formula	symmetry	system	functional	result	experiment
rutile TiO2	P42/mnm	-	DFT (PBEsol)	volume per atom 10.4 Å^3/atom	volume 10.40 Å³/atom (diffraction)
Sn2CSe6	C222, orthorhombic	P = 4.5 GPa	DFT (PBEsol)	d_max from Se to its first coordination shell 2.528 angstrom; relative change in volume ΔV/V0 -12.38 %	-